ferroelectric orthorhombic ZrO$_{2}$, Lu$_\text{Zr}$; r2SCAN, against HSE06's band edges; defect's acceptor level, above the valence-band top 0.79 eV; defect's deepest level, from the nearer band edge 0.79 eV
Al5 Sb3 Te3 [Pmm2, no. 25], v$_\text{Al}^{×}$; DFT-r2SCAN (remark: unsure); change of the net moment by a vacancy 0.00 μB
Sc30Ta6(CN)N35 [Cm], no spin; DFT-r2SCAN; density 6.03 g/cm³; cohesive energy 6.76 eV/atom; states at Fermi level 0.173 per eV per atom
ordered Hf$_{0.5}$Zr$_{0.5}$N [R$\bar{3}$m, no. 166]; revTPSS; density 10.48 g/cm³; states at Fermi level 0.32 per eV per atom
Sb2 Se3 [P2$_{1}$/c, no. 14]; r2SCAN+rVV10; shear modulus 14 GPa; Young's modulus 34 GPa
Re5 Ta6 Ti1 [Cmmm, no. 65]; r2SCAN+rVV10; density 17.69 g/cm³; energy above competing phases 27 meV/atom; cohesive energy 8.35 eV/atom; states at Fermi level 0.44 per eV per atom
N64 Re1 Ta63 [I4/mmm, no. 139]; DFT-r2SCAN; volume 10.7 Å³ per atom
Pd2 Si2 Y1 [I4/mmm, no. 139], H$_\text{i}$; DFT-r2SCAN; binding energy of one added H atom -0.54 eV; volume that one added H atom takes up 2.3 Å³; change of the cell's net moment with one H atom added 0.00 μB
Fe3 Pd13(001) surface [P4/mmm, no. 123]; DFT-r2SCAN; surface energy 1.68 J/m²
Ag1 Hg2 In1 Te4 [I$\bar{4}$2m, no. 121]; DFT-HSE06; computed least direct gap 0.47 eV
Cu2 Se3 Zr1 [C2/m, no. 12]; the study of doping limits (r2SCAN, against HSE06's band edges); n-type doping limit below the conduction-band bottom 0.38 eV; p-type doping limit above the valence-band top -0.05 eV
Bi8Ge7RuTe20 [Cm]; r2SCAN+rVV10; volume 30.7 Å³ per atom
Al1 Pt4 Si3 Y2 [P$\bar{4}$m2, no. 115]; DFT-r2SCAN; shear modulus 38 GPa; Young's modulus 106 GPa
As1 Ir1 Te1(110) surface [P2$_{1}$3, no. 198]; r2SCAN+rVV10; surface energy 1.71 J/m²
Br2 Cl2 Si1 [C2/c, no. 15]; the study of doping limits (r2SCAN+rVV10, against HSE06's band edges); n-type doping limit below the conduction-band bottom 0.30 eV; p-type doping limit above the valence-band top -0.29 eV
ordered Mg$_{0.5}$Hg$_{0.5}$Te [I$\bar{4}$2d, no. 122]; r2SCAN+rVV10; computed band gap 1.23 eV
Bi5 Hg1 Sr8 [I$\bar{4}$, no. 82]; DFT (LDA); energy of formation -0.92 eV per atom
Hf2 N1 Tl1(0001) surface [P6$_{3}$/mmc, no. 194]; DFT-r2SCAN; surface energy 1.57 J/m²
La6 O12 W1 [R$\bar{3}$, no. 148]; DFT-r2SCAN; energy of the cheapest swap of two unlike atoms 1.76 eV
Al1 Ga2 In1 O6(100) surface [P2$_{1}$/m, no. 11], against: SiC; DFT-r2SCAN; semilocal ionisation energy 6.84 eV; semilocal electron affinity 3.95 eV
La7 O48 Ru1 Sb8 Ti8 [C2, no. 5]; DFT-PBEsol (remark: the magnetic order is undecided); net moment 0.01 μB per atom
YAlO3 [P63cm]; an estimate of Ce³⁺'s light (PBEsol ΔSCF and a learned potential's force constants); estimated Stokes shift of Ce³⁺ 0.13 eV; estimated width of each of Ce³⁺'s two emission bands at 300 K 152 meV
Ag1 Al1 Cd2 O4 [I$\bar{4}$2m, no. 121]; DFT-r2SCAN; volume 14.3 Å³ per atom
Hf7TiO16 [P1]; r2SCAN+rVV10; net moment 0.00 μB per atom